| Crystal | Space group | Method | Atomic volume [A^3/atom] | experiment |
|---|---|---|---|---|
| pyrite-type OsS2 | Pa-3 | revPBE | 15.3 | volume 14.79 Å³/atom (diffraction) |
| Ta3N5 | Cmcm | DFT-LDA | 12.4 | volume 12.73 Å³/atom (diffraction) |
| barite-type potassium chlorate(VII) | - | r2SCAN0 | 14.8 | volume 14.80 Å³/atom (120 K, diffraction) |
| Y5Pb3 | P6_3/mcm | SCAN | 29.1 | - |